Task: estimate the PET-OMAD-S+D3(BJ) (machine-learned potential) result for rhombohedral Bi2Se3 (R-3m).
Answer: mean atomic volume 27 A^3/atom
Experiment gives it a volume of 28.38 Å³/atom (diffraction).